Computed values

crystal, symmetry, case, expt., functional, remark, result
HfTaCu, P4/mmm, -, -, GGA-PBEsol, -, "bulk resistivity × MFP, basal plane 7.782 10⁻¹⁶ Ω m²; c-axis resistivity–mean free path product 16.50 10⁻¹⁶ Ω m²; VRH Poisson's ratio 0.396; isotropic aggregate VP 3.905 km/s; transverse sound velocity vt of the polycrystalline aggregate 1.618 km/s; Debye temperature from elastic constants 212.0 K"
K2ThBr6, P-31m, -2% uniaxial strain along [11-20], -, PET-OMat-S+D3(BJ) (machine-learned potential), without LO-TO splitting, ω_max(Γ) 176 cm⁻¹
ScHfN, No. 187, -, -, HSE12s, -, mean atomic volume 15.5 A^3/atom
RuTiCN, No. 38, -, -, HSE, -, E_f -0.27 eV/atom
Sc5GaN6, Pmmm, -, -, PET-OMAD-S (machine-learned potential), -, mean atomic volume 10.9 A^3/atom
PbYAgS2Se, No. 63, -, -, AM05, doubtful, hole conductivity effective mass (directional harmonic mean) 1.087 mₑ
niobium digermanide, No. 139, with the lattice vectors of VGe2, -, HSE, -, min. optical phonon freq. at Γ (imag. as negative) 207.0 cm⁻¹
TiCuZnAl, F-43m, -, -, GGA-PBEsol, -, mean atomic volume 13.9 A^3/atom
V2PdN, R-3m, -, -, HSE, -, electronic density of states near the Fermi level (within about 0.2 eV) 0.605 states/eV per atom; mean Fermi velocity ⟨vF⟩ 4.594 10⁵ m/s
In3Al2Sb5, No. 119, -, -, mBJ, -, calculated direct band gap 0.904 eV
AlB2-type CrB2, P6/mmm, +1.5% biaxial strain in the (11-20) plane, "unstrained CrB2 (hexagonal C32 (AlB2-type), P6/mmm): ordered moment = 0.5 μB (single crystal, for Cr, neutron scattering)", DFT-LDA, -, electronic density of states near the Fermi level (within about 0.2 eV) 0.839 states/eV per atom; mean Fermi velocity ⟨vF⟩ 2.672 10⁵ m/s; spin polarisation near the Fermi level 44.61 %; largest single-site spin moment (m_max) 0.940 μB
Co2GaBiO6, No. 146, -, -, HSE, not the ground state, calculated energy band gap 0.00 eV
WHf3Se8, No. 187, -, -, DFT-LDA, -, electronic density of states near the Fermi level (within about 0.4 eV) 0.255 states/eV per atom
YAl2CNO, No. 166, with the lattice vectors of ScAl2CNO, -, DFT-LDA, -, calculated energy band gap 0.00 eV
LaCaNi4In2, No. 187, -, -, PET-OMat-S (machine-learned potential), -, min. optical phonon freq. at Γ (imag. as negative) 49.26 cm⁻¹
Cs3TlF4, R3m, +2% biaxial strain in the (0001) plane, -, PBEsol+D3(BJ), -, strain energy 1.675 meV per atom; avg. in-plane stress (+ = tension) 0.637 GPa